Computed values

At the mBEEF level, Al₂Rh (Fm3̄m) shows a mean atomic volume of 16 Å³/atom.
According to r²SCAN, ordered Cd₀.₄Zn₀.₆S₀.₄Se₀.₆ (Imm2) has a mean atomic volume of 24 Å³/atom.
According to r²SCAN, SnRhU (P6̄2m) has a mean atomic volume of 21 Å³/atom.
At the PET-MAD-S 1.6 (machine-learned potential) level, ordered Hf₁.₅Zr₀.₅Pt₂AlBi (C2) shows a mean atomic volume of 21 Å³/atom.
According to SevenNet-l3i5 (machine-learned potential), AgYLaCa (P4mm) has a mean atomic volume of 31 Å³/atom.
According to PET-OMat-S (machine-learned potential), In₂Ga₃As₄Bi (F222) has a mean atomic volume of 28 Å³/atom.
According to PBEsol, ordered SrMg₀.₅Cd₁.₅SbBi (Cm) has a mean atomic volume of 30 Å³/atom.
At the PET-OMAD-S (machine-learned potential) level, Ru₂NbZr (Fm3̄m) shows a mean atomic volume of 16 Å³/atom.
According to HSEsol, ordered Cs₀.₅Rb₀.₅SrCl₃ (Cmmm) has a mean atomic volume of 34 Å³/atom.
According to MACE-MPA-0 (machine-learned potential), Ga₂Zn₆Ag₃BO₁₂ (I222) has a mean atomic volume of 12 Å³/atom.
At the MACE-MPA-0 (machine-learned potential) level, Cu₄Ag₅ (Fmm2) shows a mean atomic volume of 15 Å³/atom.
At the mBEEF level, Y₃GeC (Pm3̄m) shows a mean atomic volume of 22 Å³/atom.
According to rev-vdW-DF2, Ti₂HfTe₄Se₂ (C2/c) has a mean atomic volume of 26 Å³/atom.
At the SevenNet-0 (machine-learned potential) level, Al₃Ni₃Co₂ (Amm2) (remark: doubtful: it relaxed to a cell whose proportions differ from the given one's by over 8%) shows a mean atomic volume of 12 Å³/atom.
At the r²SCAN level, BaPdO3 (C2/m) shows a mean atomic volume of 15 Å³/atom.
At the PBEsol level, RhZn (Pm-3m) shows a mean atomic volume of 13 Å³/atom.
At the HSE06 level, W₂SiN (P2) shows a mean atomic volume of 13 Å³/atom.
At the r²SCAN level, KBS₂ (R3̄c) shows a mean atomic volume of 25 Å³/atom. Experiment gives KBS2 (R-3c) a volume of 24.41 Å³/atom (diffraction).
According to rev-vdW-DF2, TiSn₂Te₂Se₄ (C2/m) has a mean atomic volume of 27 Å³/atom.
At the r²SCAN level, ordered MgZr₀.₂₅Ti₀.₇₅O₃ (P1̄) shows a mean atomic volume of 10 Å³/atom.
According to PET-OMat-S+D3(BJ) (machine-learned potential), ScNa₂SbSe₄ (P2/m) has a mean atomic volume of 24 Å³/atom.
According to optPBE-vdW, ZnAg₄Ba (P6̄m2) has a mean atomic volume of 23 Å³/atom.
According to r²SCAN, zinc-blende CdSe (F4̄3m) has a mean atomic volume of 29 Å³/atom. When CdSe (P63mc) is measured, the volume is 28.05 Å³/atom (diffraction).
According to r2SCAN+rVV10, CuAgMg₄ (I422) has a mean atomic volume of 19 Å³/atom.
According to PBEsol, Hf2ZrCo4Si4 (Immm) has a mean atomic volume of 14 Å³/atom.
According to MACE-MPA-0 (machine-learned potential), Nb2Pt (I4/mcm) has a mean atomic volume of 18 Å³/atom.
According to rVV10, CaI₂ (R3̄m) has a mean atomic volume of 40 Å³/atom.
According to PET-OMAD-S (machine-learned potential), NbV2Ru6Zn3 (Immm) has a mean atomic volume of 13 Å³/atom.
According to r2SCAN-L, Mg₂SiO₄ (P3̄m1) has a mean atomic volume of 10 Å³/atom. Experiment gives Mg2SiO4 (Pnma) a volume of 10.34 Å³/atom (296 K, diffraction).
At the PBEsol level, Y₄S₃O₄ (Amm2) shows a mean atomic volume of 16 Å³/atom.
At the r2SCAN+D3(BJ) level, MgCa₂AsSb (Cmc2₁) shows a mean atomic volume of 27 Å³/atom.
At the EAM (force field) level, AlPdTi (P6₃/mmc) shows a mean atomic volume of 17 Å³/atom.